Calculated properties

Sn₆Ni₄Er (I-42m, no. 121) by DFT-PBE → a 6.792 Å, c-axis length 9.430 Å
InNaS₂ (Pna2₁, no. 33) by DFT-PBEsol → transverse wave speed c_T in a polycrystalline solid 1.753 km s⁻¹, elastic Debye temperature θ_D 196.8 K
Ca3AsN (Pm-3m) by SevenNet-l3i5 (machine-learned potential) → mean atomic volume 21.7 Å^3/atom; vs measured: Ca3AsN (Pnma): volume = 21.45 Å³/atom (diffraction)
Co7Ni (Pmm2), +1.5% biaxial strain in the (001) plane by DFT (r2SCAN) → a 4.061 Å, unit cell dimension b 5.023 Å, c-axis length 4.221 Å, D_calc 9.089 g cm⁻³, mean nearest-neighbour distance 2.447 Å, d_min(Ni–first shell) 2.451 Å
Cu₂KPBr (I4mm, no. 107), P = 2 GPa by DFT-PBE → a 3.809 Å, D_calc 4.353 g cm⁻³, mean nearest-neighbour distance 2.590 Å, ⟨d⟩ from the Cu site to its 2 NNs 2.256 Å
InTe, two-dimensional crystal by DFT-PBE → E_vac − E_CBM 3.72 eV
InGa2As2Sb (Imm2), +2% biaxial strain in the (001) plane by DFT-PBEsol → E(ε) − E(0) 5.450 meV atom⁻¹, avg. in-plane stress (+ = tension) 1.621 GPa
ZnNi₄Co₂Fe (Pmm2, no. 25) by MACE-MPA-0 (machine-learned potential) → bulk modulus K 181 GPa